DFT results

Within HSE06 hybrid DFT, LiBiO2 in P4mm is found to have a computed electronic band gap of 2.31 eV.
vacancy-ordered double perovskite cesium hexachlorotungstate(IV) was studied in r²SCAN+U, where its spin polarisation of the current along its most favourable direction equals 0.0 %, its maximum altermagnetic spin splitting equals 0.00 eV and its mean altermagnetic band splitting equals 0.000 eV.
Within r²SCAN+U, cesium chromium trichloride (CsCrCl3) in Cmcm, No. 63 is found to have a magnetic moment per atom of 0.00 Bohr magnetons per atom.
Within r2SCAN meta-GGA, Li7BaCa in R-3m is found to have a ρ of 1.43 g/cm³, a decomposition energy (negative if stable) of 7 meV/atom, an atomization energy per atom of 1.69 eV per atom and an electronic density of states at the Fermi level N(EF) of 0.74 per eV per atom.
Na4TaO4Cl in C2/c was studied in GGA-PBE, where its computed direct band gap equals 4.00 eV.
Within r2SCAN meta-GGA, SrBCF in Cmce is found to have a magnetic moment per atom of 0.00 Bohr magnetons per atom.
Cs2FeCl6 in Fm-3m was studied in r²SCAN+U+rVV10, where its average volume per atom equals 28.3 Å^3/atom.
Cr5Cu2Se8 in Pm, No. 6 was studied in r²SCAN+rVV10, where its average volume per atom equals 19.2 Å^3/atom.
Li2BaTe2 in P-3m1 was studied in HSEsol, where its E_form equals -1.50 eV per atom.
cesium beryllium phosphate (CsBePO4) in F-43m, No. 216 was studied in HSE06 hybrid DFT, where its average volume per atom equals 14.2 Å^3/atom. In the lab, CsBePO4 (Pnma) shows a volume of 14.15 Å³/atom (diffraction).
Within r2SCAN meta-GGA, Tb2MgS4 in Cmc21 (remark: 4f moments left out) is found to have a magnetic moment per atom of 0.00 Bohr magnetons per atom.
Within r2SCAN meta-GGA, copper ferrite (CuFe2O4) in Cm, No. 8 is found to have a ρ of 5.40 g/cm³, an atomization energy per atom of 4.87 eV per atom and an electronic density of states at the Fermi level N(EF) of 0.074 per eV per atom. In experiments on CuFe2O4 (spinel), the density is 5.42 g/cm³ (293 K).
Within r²SCAN+rVV10, SrCsI2Cl in Pnma, No. 62 is found to have an E_form of -2.16 eV per atom.
PtMnAs in P4/nmm, No. 129 was studied in GGA-PBE, where its magnetic moment per atom equals 1.32 Bohr magnetons per atom.
Within r²SCAN+rVV10, zircon-type yttrium arsenate is found to have an average volume per atom of 13.0 Å^3/atom. Measurements on it find a volume of 12.40 Å³/atom (diffraction).
VLiF3 in Pnc2, No. 30 was studied in r²SCAN+rVV10, where its ρ equals 3.74 g/cm³, its decomposition energy (negative if stable) equals 48 meV/atom and its atomization energy per atom equals 4.91 eV per atom.
Within GGA-PBE, half-Heusler CoVSb is found to have an average volume per atom of 16.5 Å^3/atom.
Within r2SCAN meta-GGA, Ba3CdSn2 in P-3m1 is found to have an average volume per atom of 38.0 Å^3/atom.
GaIn2F5 in P4/mmm, No. 123 was studied in r2SCAN meta-GGA, where its r2SCAN electronic dielectric constant equals 3.10.
PdK2BrF3 in Amm2, No. 38 was studied in r2SCAN meta-GGA, where its r2SCAN electronic dielectric constant equals 2.86.
Within r2SCAN meta-GGA, LiCoH3 in Pm-3m is found to have a Bader charge on H of -0.44 e.
Within r2SCAN meta-GGA, claudetite I (arsenic trioxide) is found to have a r2SCAN electronic dielectric constant of 3.82.
Within r2SCAN meta-GGA, europium trihydride (EuH3) in Fm-3m, No. 225 is found to have a largest atomic magnetic moment of 6.26 μB, a net magnetization of 0.00 T, an abs(P(EF)) of 0.0 % and a ferromagnetic stabilization energy relative to the lowest competing magnetic order of -5 meV per magnetic atom.
Within r²SCAN+U, FeZnLiF6 in P4_2nm, No. 102 is found to have a largest atomic magnetic moment of 4.10 μB, a net magnetization of 0.00 T and a ferromagnetic stabilization energy relative to the lowest competing magnetic order of -1 meV per magnetic atom.
Within GGA-PBE, IrSmGe in Pnma, No. 62 is found to have a ρ of 11.65 g/cm³, a decomposition energy (negative if stable) of -21 meV/atom and an electronic density of states at the Fermi level N(EF) of 0.46 per eV per atom.
CuBS3 in P21/c was studied in HSE06 hybrid DFT, where its computed electronic band gap equals 2.09 eV.
LiCl·6H2O in P-4, No. 81 was studied in r²SCAN+D3, where its computed electronic band gap equals 4.37 eV.
Within r2SCAN meta-GGA, Ni4Mn4H in I4/mmm, No. 139 is found to have an E_form of -0.24 eV per atom.
Within r²SCAN+U, Nb2CrO6 in Cmmm, No. 65 is found to have a magnetic moment per atom of 0.00 Bohr magnetons per atom.
Within r2SCAN meta-GGA, B2 ZnZr is found to have a ρ of 7.09 g/cm³, a decomposition energy (negative if stable) of -30 meV/atom, an atomization energy per atom of 3.90 eV per atom and an electronic density of states at the Fermi level N(EF) of 0.16 per eV per atom.
Co2Mg4GeO8 in I4/mmm, No. 139 was studied in r²SCAN+U, where its ρ equals 4.60 g/cm³ and its decomposition energy (negative if stable) equals 8 meV/atom.
TiLiB4 in P6/mmm, No. 191 was studied in r2SCAN meta-GGA, where its ρ equals 3.05 g/cm³, its decomposition energy (negative if stable) equals 114 meV/atom, its atomization energy per atom equals 5.74 eV per atom and its electronic density of states at the Fermi level N(EF) equals 0.18 per eV per atom.